Computed values

| formula | symmetry | system | method | volume [Å³/atom] | expt. |
|---|---|---|---|---|---|
| Cu2Se (cuprous selenide) | Pn-3m, #224 | - | PET-OMAD-S+D3(BJ) (machine-learned potential) | 21.9 | Cu2Se (F-43m): volume 16.60 Å³/atom (diffraction) |
| PbZnTe2 | P3m1, #156 | - | DFT (LDA) | 33.9 | - |
| In6BAs7 | R3m, #160 | - | DFT (PBE) | 27.5 | - |
| TiRu3Al6 | Amm2, #38 | +1% (010) biaxial strain | DFT (r2SCAN) | 14.3 | - |
| ordered Ga0.5In0.5Sb | F-43m, #216 | - | PET-OMAD-S (machine-learned potential) | 31.6 | - |
| Mn2Co3Ni3 | P-4m2, #115 | uniaxial [001] strain of +1% | MACE-MPA-0 (machine-learned potential) | 11.4 | - |
| GeSc2Se2Te2 | C2, #5 | - | PET-OMat-S (machine-learned potential) | 27.1 | - |
| CSi11 | P3m1 | - | DFT (LDA) | 17.9 | - |
| ordered ZrGe0.5Si0.5O4 | P-4m2, #115 | +1.5% (100) biaxial strain | PET-OMat-S (machine-learned potential) | 25.2 | - |
| NiPtCd2Al8 | P2/m, #10 | - | DFT (PBEsol) | 18.0 | - |
| Nb2RhGa | Pmmm, #47 | - | PET-OMat-S (machine-learned potential) | 16.2 | - |
| ordered Mg0.5Cd0.5SnSe2 | Cmmm, #65 | uniaxial [001] strain of +0.8% | DFT (PBE) | 25.2 | - |
| Ba3Al2Si2 | Immm, #71 | +1% (001) biaxial strain | PET-OMAD-S (machine-learned potential) | 30.6 | unstrained Ba3Al2Si2 (Immm): volume 29.86 Å³/atom (diffraction) |
| zinc-blende magnesium selenide | - | - | SevenNet-0 (machine-learned potential) | 27.0 | - |
| CuAu-ordered Ga2AsSb | P-4m2 | - | DFT (r2SCAN) | 25.7 | - |
| ZrTaC2 | R-3m, #166 | uniaxial [0001] strain of +1.2% | PET-OMat-S (machine-learned potential) | 12.1 | - |
| ZnSnO3 (zinc tin trioxide) | R32, #155 | -2% (0001) biaxial strain | PBEsol+D3 | 11.2 | - |
| Ag2CuSn | Pmn2_1, #31 | - | MACE-MPA-0 (machine-learned potential) | 17.8 | - |
| Sc2MgO4 | R3m, #160 | - | SevenNet-l3i5 (machine-learned potential) | 12.5 | - |
| LiZnN (lithium zinc nitride) | F-43m, #216 | -0.8% (110) biaxial strain | DFT (PBEsol) | 9.5 | unstrained LiZnN (F-43m): volume 9.67 Å³/atom (diffraction) |
| h-zirconium ruthenium phosphide | - | - | rev-vdW-DF2 | 15.4 | - |
| Rb2CuInF6 | Fm-3m, #225 | - | DFT (r2SCAN) | 15.8 | - |
| K2Sn2Se5 | C2/c, #15 | at 1.5 gigapascals | PET-MAD-S 1.6 (machine-learned potential) | 28.7 | - |
| InCu3O2 | Cmme, #67 | - | MACE-MPA-0 (machine-learned potential) | 15.8 | - |